First-principles data

* Zn(IO<sub>3</sub>)(OH) in No. 9: HSE06 calculated least direct gap 5.24 eV
* AgF<sub>2</sub> in No. 92: HSE06 calculated least direct gap 2.68 eV, density 5.39 g/cm³ [measured: AgF2 (Pbca): density = 5.942 g/cm³ (293 K); AgF2 (alpha-AgF2, Pbca): band gap = 2.2 eV (ceramic, spectroscopic ellipsometry)]
* LiCeCuP<sub>2</sub> in No. 156: HSE06 calculated least direct gap 1.46 eV
* Mg<sub>3</sub>Hf<sub>2</sub>Nb<sub>2</sub>S<sub>8</sub> in No. 8: HSE06 calculated least direct gap 1.01 eV
* TlCdO2Cl in C2/m: HSE06 calculated least direct gap 1.80 eV, density 6.67 g/cm³
* LiBO<sub>2</sub> in No. 7: r2SCANh calculated least direct gap 7.14 eV, density 2.34 g/cm³, energy above competing phases 61 meV/atom [measured: LiBO2 (P21/c): optical gap = 7.56 eV (vacuum-UV transmission cutoff), density = 2.18 g/cm³]
* TiS<sub>2</sub>I<sub>2</sub> in No. 12: HSE06 calculated least direct gap 1.70 eV
* NaNiO<sub>2</sub> in No. 15: r2SCAN+U calculated least direct gap 0.62 eV
* P<sub>4</sub>S<sub>14</sub> in No. 2: r2SCAN+D4 calculated least direct gap 2.15 eV
* Cu2OCl2 in Fddd: HSE06 calculated least direct gap 3.18 eV
* NaLu<sub>2</sub>HF<sub>6</sub> in No. 82: HSE06 calculated least direct gap 5.50 eV, density 6.64 g/cm³, energy above competing phases 72 meV/atom
* Tl2Cu2ZrTe4 in C222, no spin: r2SCAN calculated least direct gap 1.22 eV